Computed values

Calculations on KAsSe2 (Cc) (on the r2SCAN+rVV10 structure) with r²SCAN0 yield a computed band gap of 3.1 eV.

Calculations on CoSb2O6 (P42/mnm) with GGA-PBEsol yield a computed band gap of 0.0 eV. When it is measured, the optical gap is 1.82 eV (powder, UV-visible spectroscopy).

Calculations on orthorhombic BaBr2 (Pnma) (using the r2SCAN-rVV10 relaxed structure) with B3LYP yield a computed band gap of 5.8 eV.

With an optimally tuned hybrid with spin-orbit coupling, we obtain for Pb3Bi(PO4)3 (Cc) (geometry optimized with r2SCAN) a computed band gap of 5.2 eV.

With HSEsol, we obtain for ZnCr2Se4 (Fd-3m) a computed band gap of 1.0 eV. As measured, it has a band gap of 1.3 eV (295 K, optical).

With HSEsol, we obtain for AuI (P42/ncm) a computed band gap of 2.5 eV.

With HSE06, changed by as much as spin-orbit coupling changes the semilocal one, we obtain for fluorite CdF2 (Fm-3m) (geometry optimized with r2SCAN) a computed band gap of 5.2 eV. Experimentally, it has a band gap of 7.8 eV (an indirect gap, at an unstated temperature).

Calculations on monazite-type PbCrO4 (geometry optimized with r2SCAN) with r²SCAN with spin-orbit coupling yield a computed band gap of 2.0 eV. Experiment gives PbCrO4 (P21/c) a band gap of 2.3 eV.